[PBEsol] tetragonal MoGeSi (I4mm, tetragonal): volume = 14.0 Å³/atom
[PET-MAD-S 1.6 (machine-learned potential)] tetragonal In2Te5 (diindium pentatelluride) (I4/m, tetragonal): volume = 36.1 Å³/atom; vs experimental value: In2Te5 (C2/c): volume 35.19 Å³/atom (diffraction)